DFT-HSE06 gives Zn₂Sn₂GeO₈ (C2) (remark: doubtful: it includes the strain energy of another functional's geometry) an energy of mixing ΔE_mix (reference states: Zn₂Ge₃O₈ and Zn₂Sn₃O₈, both in space group C2/m) of 17.37 meV atom⁻¹. DFT-PBEsol predicts that Ca₂In₄SiGe₃ (Cm) has a density of 5.388 g cm⁻³, a nearest-neighbor distance averaged over all atoms of 2.759 angstrom, a unit-cell parameter a of 16.24 angstrom, a lattice parameter b of 4.427 angstrom, a unit-cell parameter c of 7.628 angstrom and a β (conventional cell) of 118.0 degrees. DFT-PBEsol gives In₄SnS₃ (I4/mmm) a softest optical mode frequency at q = 0 (negative if unstable) of 10.77 1/cm. DFT-HSE06 predicts that PdNi₅ (P6̄m2) (remark: doubtful) has a ΔE_f of -0.04 eV/atom. PET-MAD-S 1.6 (machine-learned potential) predicts that BaGa₂SeSTe₂ (Ama2) has a modulus of rigidity (Hill average) of 15.35 GPa, an E_VRH of 38.79 GPa, a largest normal-mode wavenumber at the simulation cell's Brillouin-zone center of 337.8 1/cm, an energy of mixing ΔE_mix (reference states: BaGa₂Se₂Te₂ and BaGa₂S₂Te₂, both in space group Cccm) of 1.038 meV atom⁻¹, a Poisson's ratio from the Hill-averaged bulk and shear moduli of 0.263 and a speed of sound (longitudinal, polycrystalline) of 3.171 km s⁻¹. DFT-r2SCAN predicts that Ba₂HfZrAu₄Ga₄ (Imm2) has a density of 9.721 g cm⁻³, a nearest-neighbor distance averaged over all atoms of 2.805 angstrom, a unit-cell parameter a of 4.482 angstrom, a lattice parameter b of 15.77 angstrom, a unit-cell parameter c of 7.785 angstrom and an average distance from Hf to its 12 nearest neighbors of 2.964 angstrom. DFT-HSE06 gives Au₃GeS₄ (I4̄2m) a softest optical mode frequency at q = 0 (negative if unstable) of 10.48 1/cm. DFT-HSE06 predicts that Ba₃In₂WO₉ (P3̄m1) has a theoretical bandgap of 3.87 eV. TASK gives Ba2SrB2O6 (R-3m) (remark: doubtful) a reciprocal of the direction-averaged inverse hole effective mass of 1.911 m₀. rev-vdW-DF2 predicts that PbGeS₂ (Amm2) has a mean atomic volume of 22.8 Å3/atom. DFT-r2SCAN gives MgZnSeTe (R3m) a softest optical mode frequency at q = 0 (negative if unstable) of 51.75 1/cm, an isotropic average of the lattice thermal conductivity tensor at room temperature of 13.88 W/mK, a κ_ph(300 K) perpendicular to the c axis of 15.25 W/mK and an average κ_L at room temperature (isotopically pure) of 14.62 W/mK. Experimentally, MgV2O6 (C2/m) at ambient pressure has a volume of 11.28 Å³/atom (diffraction). PET-MAD-S 1.6 (machine-learned potential) predicts that magnesium metavanadate (C2/m) (at 16 GPa) has a mean atomic volume of 9.8 Å3/atom. DFT-PBEsol predicts that MgTaRuIr (F-43m) has a mean atomic volume of 14.9 Å3/atom. DFT (LDA) gives CdZnSi₂Sb₄ (I4̄) a reciprocal of the direction-averaged inverse hole effective mass of 0.095 m₀. DFT-r2SCAN gives OsSi4Sb4 (P1) a softest optical mode frequency at q = 0 (negative if unstable) of 102.8 1/cm. r2SCAN+rVV10 predicts that Pb₂ZnO₂Br₂ (C2/m) (on the lattice of Pb2ZnO2I2) (remark: without LO-TO splitting) has an ω_max(Γ) of 517 1/cm.